Computed values

crystal & space group & case & functional & remark & volume [Å³/atom] & experiment \\
\hline
cubic perovskite BaFeO$_3$ & - & - & hybrid DFT (HSE06) & - & 12.2 & BaFeO3 (R3m): volume 13.08 Å³/atom (293 K, diffraction) \\
C49 Si$_2$Ti & Cmcm & under uniaxial strain of +1.5% in the [001] direction & DFT (r2SCAN) & - & 14.3 & unstrained Si2Ti (Fddd): volume 14.14 Å³/atom (diffraction) \\
Ti-Mg compound Ti$_2$Mg & I4/mmm & - & DFT (r2SCAN) & - & 18.8 & - \\
vanadium germanide (V$_7$Ge) & Pm$\bar{3}$ & - & DFT (r2SCAN) & - & 13.3 & - \\
Ta-Pd-In compound TaPd$_2$In & P4/mmm & - & DFT (PBEsol) & - & 16.5 & - \\
Mg-Rh-Ni compound Mg$_4$RhNi & I422 & - & HSE12s & - & 17.6 & - \\
Pt-Cu-Ag compound PtCu$_3$Ag$_2$ & P$\bar{3}$m1 & - & hybrid DFT (HSE06) & - & 14.5 & - \\
PtSeTe & P-3m1 & - & r2SCAN+D3(BJ) & - & 22.5 & - \\
sodium palladium selenide (Na$_2$Pd$_3$Se$_4$) & Fmmm & - & hybrid DFT (HSE06) & - & 23.3 & - \\
rock-salt OZn & Fm$\bar{3}$m & under uniaxial strain of +0.5% in the [001] direction & r2SCAN50 & - & 9.4 & unstrained OZn (P63mc): volume 11.90 Å³/atom (298 K, diffraction) \\
titanium vanadium carbide (TiVC$_2$) & R3m & - & DFT (r2SCAN) & - & 9.7 & - \\
Bi2InTe2Se2Cl & Cm & - & DFT (r2SCAN) & doubtful: it relaxed to a cell whose proportions differ from the given one's by over 8% & 31.1 & - \\